Simulation summary

CoMn₂O₅ (cobalt manganese oxide) in Pm, monoclinic | r2SCAN+U | calculated band gap Eg 0.83 eV
HgGeTe₂ in R3̄m, rhombohedral | the relaxation of a second structure type (r2SCAN+rVV10) | ΔEg (DFT) on going to the chalcopyrite phase 0.15 eV | relative volume change on going to the chalcopyrite phase 33.3 %
Mg₃Fe₂Ga₄Te₁₂ (magnesium iron gallium telluride) in I4̄2m, tetragonal | r2SCAN+rVV10 | formation enthalpy -0.45 eV per atom
Ag₃PtSbTe₄ in P6₃/mmc, hexagonal | r2SCAN+rVV10 | volumetric mass density 8.13 g/cm³ | E_compound − E_competing phases 176 meV per atom | cohesive energy Ec 3.20 eV per atom | density of states at the Fermi energy 0.48 per eV per atom
Ta₂Se₃ (tantalum selenide) in P2₁/m, monoclinic | r2SCAN+rVV10 | average volume per atom 19.9 Å³/atom
InCr₂BS₆ in P2₁/c, monoclinic | r2SCAN+rVV10 | calculated minimum direct band gap 1.08 eV
TeO₃(021) surface in C2/c, monoclinic | DFT-r2SCAN (remark: may be polar) | γ_surf 0.52 J m-2
InSe in C2/m | r2SCAN+rVV10 | volumetric mass density 4.82 g/cm³ | E_compound − E_competing phases 44 meV per atom | cohesive energy Ec 3.28 eV per atom [measured: InSe (phase not stated): density = 5.55 g/cm³]
Sb₂B₉N₉ in P321, trigonal | DFT-HSE06 | calculated band gap Eg 1.47 eV
CaNbO₂N in Pmc2₁, orthorhombic | DD-r2SCANH with spin-orbit coupling | energy by which the lowest direct gap exceeds the band gap with the DD-r2SCANH functional 0.00 eV
MnMoO₆ (manganese molybdenum oxide) in Pc, monoclinic, spin polarization neglected | DFT-r2SCAN | formation enthalpy -1.47 eV per atom
FeCoP in P-62m | DFT-r2SCAN (remark: the magnetic order is undecided) | largest atomic magnetic moment 2.24 μB | saturation magnetization 0.80 T | abs(P(EF)) 54 % | energy change from FM to the most stable non-FM ordering 4 meV per magnetic atom
BaY₂Mo₄O₁₆ (barium yttrium molybdenum oxide) in C2/c, monoclinic | r2SCAN+rVV10 | average volume per atom 13.5 Å³/atom
LiGa(CO3)2·10H2O in P-1 | DFT-HSE06 | calculated band gap Eg 6.61 eV
Tm3B49C7 in P1, (101) surface | DFT-r2SCAN (remark: may be polar) | γ_surf 2.74 J m-2
SrSi8 in P-3m1 | DFT-r2SCAN | shear modulus G 59 GPa | elastic modulus (E) 142 GPa
Ti3Mn2Si3 in P63/mcm, (21-30) surface | DFT-r2SCAN | WF 4.17 eV
NiCr₃O₆ (nickel chromium oxide) in R3̄m, rhombohedral | r2SCAN+U (remark: the magnetic order is undecided) | largest atomic magnetic moment 2.35 μB | saturation magnetization 0.66 T | abs(P(EF)) 100 % | energy change from FM to the most stable non-FM ordering -3 meV per magnetic atom
intermetallic Mn₂NbSn in Fm3̄m, cubic | DFT-r2SCAN | volumetric mass density 8.05 g/cm³ | E_compound − E_competing phases 8 meV per atom | cohesive energy Ec 4.15 eV per atom | density of states at the Fermi energy 0.39 per eV per atom
Zn₂InAsN₄ in Pmn2₁, orthorhombic | DFT-HSE06 | calculated minimum direct band gap 2.28 eV
Li4Be3O5 in Imm2 | DFT-r2SCAN | average volume per atom 7.4 Å³/atom
intermetallic Co₂CuAl₃(001) surface in P4/mmm, tetragonal | DFT-r2SCAN | γ_surf 1.76 J m-2
InNb3O6 in Pnma | DFT-r2SCAN | average volume per atom 11.8 Å³/atom
intermetallic LuScVFe₃(011̄5) surface in R3m, rhombohedral | DFT-r2SCAN | γ_surf 2.01 J m-2
intermetallic MgCoPt₂ in P4/mmm, tetragonal | DFT-PBEsol | formation enthalpy -0.40 eV per atom
HfW₄N₅ (hafnium tungsten nitride) in R3̄m, rhombohedral | DFT-r2SCAN | volumetric mass density 15.66 g/cm³ | E_compound − E_competing phases 577 meV per atom | cohesive energy Ec 6.50 eV per atom | density of states at the Fermi energy 0.43 per eV per atom
AlMoO3 in R-3 | DFT-r2SCAN | average volume per atom 9.7 Å³/atom
RbKAgO(NO₃) in Pca2₁, orthorhombic, spin polarization neglected | DFT-r2SCAN | volumetric mass density 3.63 g/cm³ | cohesive energy Ec 3.49 eV per atom
Na5BO4 in I222, (211) surface | DFT-r2SCAN (remark: may be polar) | γ_surf 0.59 J m-2
intermetallic Mn₂HgSn(221̄) surface in C2/m, monoclinic | r2SCAN+rVV10 | γ_surf 0.92 J m-2
UTi2O6 in C2/m | r2SCAN+U | average volume per atom 12.6 Å³/atom [measured: volume = 12.45 Å³/atom (diffraction)]
Ge₂WSe₇ in C2, monoclinic | r2SCAN+rVV10 | magnetization M 0.00 μB/atom